DFT results

We ran Boltzmann equation in r2SCAN on BaCoTeO6 (space group P312) (remark: without scattering by spins) and found that its ratio of κL in the most conductive direction to that in the least conductive at 300 K (Boltzmann transport, r²SCAN) is 1.40, its r2SCAN BTE phonon thermal conductivity κph in the direction of poorest heat conduction at 300 K is 2.14 W/(m·K) and its κl,avg at T = 300 K (r²SCAN) is 2.71 W/(m·K).
We ran Boltzmann equation in r2SCAN+rVV10 on AgGa2AsSe2 (space group I-4m2) and found that its ratio of κL in the most conductive direction to that in the least conductive at 300 K (Boltzmann transport, r²SCAN) is 3.07, its r2SCAN BTE phonon thermal conductivity κph in the direction of poorest heat conduction at 300 K is 0.71 W/(m·K), its mode-averaged phonon linewidth normalized by frequency at 300 K in r2SCAN with van der Waals corrections is 3.9 % and its Tr(κL)/3 at 300 K from DFT (r2SCAN) and the Boltzmann transport equation is 1.70 W/(m·K).
When CdAlBiTe (space group R3m) is calculated with Boltzmann equation in r2SCAN, the ratio of κL in the most conductive direction to that in the least conductive at 300 K (Boltzmann transport, r²SCAN) is 1.15, the r2SCAN BTE phonon thermal conductivity κph in the direction of poorest heat conduction at 300 K is 6.11 W/(m·K), the mean fractional phonon linewidth ⟨Γ/ω⟩ at T = 300 K from r²SCAN is 1.1 % and the Tr(κL)/3 at 300 K from DFT (r2SCAN) and the Boltzmann transport equation is 6.73 W/(m·K).
We ran Boltzmann equation in r2SCAN on Mg6SeS5 (space group C2/m) and found that its ratio of κL in the most conductive direction to that in the least conductive at 300 K (Boltzmann transport, r²SCAN) is 1.10, its r2SCAN BTE phonon thermal conductivity κph in the direction of poorest heat conduction at 300 K is 6.06 W/(m·K), its mean relative phonon linewidth at 300 K (BTE, r2SCAN) is 1.74 % and its κl,avg at T = 300 K (r²SCAN) is 6.27 W/(m·K).
We ran Boltzmann equation in r2SCAN+rVV10 on CuCd2GaSe2S2 (space group Cm) (remark: without scattering by electrons) and found that its ratio of κL in the most conductive direction to that in the least conductive at 300 K (Boltzmann transport, r²SCAN) is 1.52, its r2SCAN BTE phonon thermal conductivity κph in the direction of poorest heat conduction at 300 K is 1.08 W/(m·K) and its Tr(κL)/3 at 300 K from DFT (r2SCAN) and the Boltzmann transport equation is 1.34 W/(m·K).
When InAlO2 (space group R-3m) is calculated with Boltzmann equation in r2SCAN (remark: without scattering by electrons; metallic, and in good metals electrons carry most of the heat; the lattice part leaves out scattering by electrons, so may be too high), the ratio of κL in the most conductive direction to that in the least conductive at 300 K (Boltzmann transport, r²SCAN) is 1.74, the r2SCAN BTE phonon thermal conductivity κph in the direction of poorest heat conduction at 300 K is 24.46 W/(m·K) and the κl,avg at T = 300 K (r²SCAN) is 36.48 W/(m·K).
We ran Boltzmann equation in r2SCAN on TiSn9O20 (space group C2/m) and found that its ratio of κL in the most conductive direction to that in the least conductive at 300 K (Boltzmann transport, r²SCAN) is 1.40, its r2SCAN BTE phonon thermal conductivity κph in the direction of poorest heat conduction at 300 K is 20.04 W/(m·K), its mean fractional phonon linewidth ⟨Γ/ω⟩ at T = 300 K from r²SCAN is 1.0 % and its Tr(κL)/3 at 300 K from DFT (r2SCAN) and the Boltzmann transport equation is 23.86 W/(m·K).
We ran Boltzmann equation in r2SCAN+rVV10 on Ca3Se2S (space group Cc) and found that its ratio of κL in the most conductive direction to that in the least conductive at 300 K (Boltzmann transport, r²SCAN) is 1.16, its r2SCAN BTE phonon thermal conductivity κph in the direction of poorest heat conduction at 300 K is 2.69 W/(m·K), its mean relative phonon linewidth at 300 K (BTE, r2SCAN) is 1.74 % and its average lattice thermal conductivity at 300 K (r2SCAN+rVV10) is 2.94 W/(m·K).
When chalcopyrite copper aluminium ditelluride is calculated with Boltzmann equation in r2SCAN, the ratio of κL in the most conductive direction to that in the least conductive at 300 K (Boltzmann transport, r²SCAN) is 1.01, the r2SCAN BTE phonon thermal conductivity κph in the direction of poorest heat conduction at 300 K is 9.76 W/(m·K), the mean fractional phonon linewidth ⟨Γ/ω⟩ at T = 300 K from r²SCAN is 1.1 % and the Tr(κL)/3 at 300 K from DFT (r2SCAN) and the Boltzmann transport equation is 9.85 W/(m·K). Experiment gives it a thermal conductivity of 0.0325 W/(cm K) (chalcopyrite).
We ran Boltzmann equation in r2SCAN+rVV10 on Y5BiP4 (space group R-3m) (remark: without scattering by electrons; metallic, and in good metals electrons carry most of the heat; the lattice part leaves out scattering by electrons, so may be too high) and found that its ratio of κL in the most conductive direction to that in the least conductive at 300 K (Boltzmann transport, r²SCAN) is 1.71, its r2SCAN BTE phonon thermal conductivity κph in the direction of poorest heat conduction at 300 K is 5.07 W/(m·K) and its average lattice thermal conductivity at 300 K (r2SCAN+rVV10) is 7.48 W/(m·K).
We ran Boltzmann equation in r2SCAN+rVV10 on stannite-type Cu2HgGeTe4 (remark: without scattering by electrons) and found that its ratio of κL in the most conductive direction to that in the least conductive at 300 K (Boltzmann transport, r²SCAN) is 1.30, its r2SCAN BTE phonon thermal conductivity κph in the direction of poorest heat conduction at 300 K is 2.23 W/(m·K) and its Tr(κL)/3 at 300 K from DFT (r2SCAN) and the Boltzmann transport equation is 2.67 W/(m·K).
When HfSiO4 (space group I41/amd) is calculated with Boltzmann equation in r2SCAN, the ratio of κL in the most conductive direction to that in the least conductive at 300 K (Boltzmann transport, r²SCAN) is 1.15, the r2SCAN BTE phonon thermal conductivity κph in the direction of poorest heat conduction at 300 K is 19.34 W/(m·K), the mean fractional phonon linewidth ⟨Γ/ω⟩ at T = 300 K from r²SCAN is 1.0 % and the Tr(κL)/3 at 300 K from DFT (r2SCAN) and the Boltzmann transport equation is 20.31 W/(m·K). Experimentally, it has a thermal conductivity of 13.3 W/(m K) (polycrystal, 97.6% dense, 303 K, laser flash and hot disk).
When GaSiO3 (space group P-31m) is calculated with Boltzmann equation in r2SCAN, the ratio of κL in the most conductive direction to that in the least conductive at 300 K (Boltzmann transport, r²SCAN) is 1.66, the r2SCAN BTE phonon thermal conductivity κph in the direction of poorest heat conduction at 300 K is 29.91 W/(m·K), the mean fractional phonon linewidth ⟨Γ/ω⟩ at T = 300 K from r²SCAN is 0.7 % and the Tr(κL)/3 at 300 K from DFT (r2SCAN) and the Boltzmann transport equation is 43.07 W/(m·K).
We ran Boltzmann equation in r2SCAN on Na2MnCl4 (space group Pbam) (remark: without scattering by spins) and found that its ratio of κL in the most conductive direction to that in the least conductive at 300 K (Boltzmann transport, r²SCAN) is 1.65, its r2SCAN BTE phonon thermal conductivity κph in the direction of poorest heat conduction at 300 K is 0.90 W/(m·K) and its κl,avg at T = 300 K (r²SCAN) is 1.1 W/(m·K).
When o-yttrium manganate is calculated with Boltzmann equation in r2SCAN (remark: without scattering by spins), the ratio of κL in the most conductive direction to that in the least conductive at 300 K (Boltzmann transport, r²SCAN) is 1.40, the r2SCAN BTE phonon thermal conductivity κph in the direction of poorest heat conduction at 300 K is 4.97 W/(m·K), the Tr(κL)/3 at 300 K from DFT (r2SCAN) and the Boltzmann transport equation is 5.96 W/(m·K) and the direction-averaged κL (r2SCAN, 300 K, 20 nm grains) is 3.1 W/(m·K).
When HgCdTeSe (space group R3m) is calculated with Boltzmann equation in r2SCAN+rVV10 (remark: without scattering by electrons), the ratio of κL in the most conductive direction to that in the least conductive at 300 K (Boltzmann transport, r²SCAN) is 1.42, the r2SCAN BTE phonon thermal conductivity κph in the direction of poorest heat conduction at 300 K is 0.68 W/(m·K) and the Tr(κL)/3 at 300 K from DFT (r2SCAN) and the Boltzmann transport equation is 0.87 W/(m·K).